{"formula": "KMgBO3", "sg": "P213", "xc": "r2SCAN", "formation energy [eV per atom]": -2.63}
{"formula": "famatinite Cu3SbS4", "sg": "I-42m", "xc": "r²SCAN+rVV10", "formation energy [eV per atom]": -0.31, "measured": "formation enthalpy = -200 kJ/mol (298 K, EMF)"}
{"formula": "Ca2ScTaO6", "sg": "P21/c", "xc": "r2SCAN", "formation energy [eV per atom]": -3.50}
{"formula": "Ta5Ni8", "sg": "R-3m", "xc": "r2SCAN", "formation energy [eV per atom]": -0.22}
{"formula": "In2Ir2O7", "sg": "Fd-3m", "xc": "r2SCAN", "formation energy [eV per atom]": -1.32}
{"formula": "Zn2SiS4", "sg": "I-42m", "xc": "r2SCAN", "formation energy [eV per atom]": -0.88}
{"formula": "W3Ca2O8", "sg": "Cm", "xc": "r²SCAN+U", "formation energy [eV per atom]": -2.43}
{"formula": "Pb4Y5", "sg": "Cmce", "xc": "r2SCAN", "formation energy [eV per atom]": -0.76, "measured": "Pb4Y5 (Pnma): formation enthalpy = -0.6245 eV/atom (direct isoperibol calorimetry)"}
{"formula": "Ga6ZnCa", "sg": "P4/mmm", "xc": "r2SCAN", "formation energy [eV per atom]": -0.26}
{"formula": "Ag8LuLa7O16", "sg": "R-3m", "xc": "B3LYP", "formation energy [eV per atom]": -2.47}
{"formula": "Gd5N", "sg": "R-3m", "xc": "r²SCAN+rVV10", "formation energy [eV per atom]": -0.56}
{"formula": "Al2Cu2Te3S", "sg": "C2", "xc": "HSE06", "formation energy [eV per atom]": -0.60}
{"formula": "MnBa2Se3", "sg": "Pnma", "xc": "r²SCAN+rVV10", "formation energy [eV per atom]": -1.94}
{"formula": "SnSr2O4", "sg": "P4_2/ncm", "xc": "HSE06", "formation energy [eV per atom]": -2.44}
{"formula": "AuCu3-type Sn3Y", "xc": "r2SCAN", "formation energy [eV per atom]": -0.40, "measured": "formation enthalpy = -209.2 kJ/mol (calorimetry)"}
{"formula": "Co2Fe8Ge", "sg": "C2/m", "xc": "r2SCAN", "formation energy [eV per atom]": -0.07}
{"formula": "Sn3SrCs4Se9", "sg": "R3", "xc": "r2SCAN", "formation energy [eV per atom]": -1.15}
{"formula": "Ni3Zr2Si", "sg": "P6_3/mmc", "xc": "r2SCAN", "formation energy [eV per atom]": -0.64}
{"formula": "Pd5Li2Si", "sg": "Cmcm", "xc": "r2SCAN", "formation energy [eV per atom]": -0.48}
{"formula": "RbGd2CuS4", "sg": "Cmcm", "xc": "r2SCAN", "formation energy [eV per atom]": -1.89}
{"formula": "PdLa2I2", "sg": "R-3m", "xc": "r²SCAN+rVV10", "formation energy [eV per atom]": -1.28}
{"formula": "CaLi2GeO4", "sg": "I-42m", "xc": "r2SCAN", "formation energy [eV per atom]": -2.45}
{"formula": "Y4MgPd", "sg": "F-43m", "xc": "r2SCAN", "formation energy [eV per atom]": -0.37}
{"formula": "NiScB2", "sg": "Pnma", "xc": "r2SCAN", "formation energy [eV per atom]": -0.70}
{"formula": "Bi2PbTe4", "sg": "R-3m", "xc": "HSE06+D3", "formation energy [eV per atom]": -0.31, "measured": "formation enthalpy = -168.5 kJ/mol (298 K)"}
{"formula": "V4BaO9", "sg": "P2/c", "xc": "HSE06", "formation energy [eV per atom]": -2.75}
{"formula": "InCuTi2", "sg": "I4/mmm", "xc": "r²SCAN+rVV10", "formation energy [eV per atom]": -0.20}
{"formula": "AuLaSrS3", "sg": "Cmcm", "xc": "r²SCAN+rVV10", "formation energy [eV per atom]": -1.83}
{"formula": "Y2FeAl3", "sg": "R-3m", "xc": "r2SCAN", "formation energy [eV per atom]": -0.43}
{"formula": "Al35FeAs36", "sg": "P-3m1", "case": "spin-unpolarized", "xc": "r2SCAN", "formation energy [eV per atom]": -0.29}
{"formula": "Sn2MnLu", "sg": "P2_1/m", "xc": "r2SCAN", "formation energy [eV per atom]": -0.22}
{"formula": "IrFe2B2", "sg": "P4/mbm", "xc": "r2SCAN", "formation energy [eV per atom]": -0.17}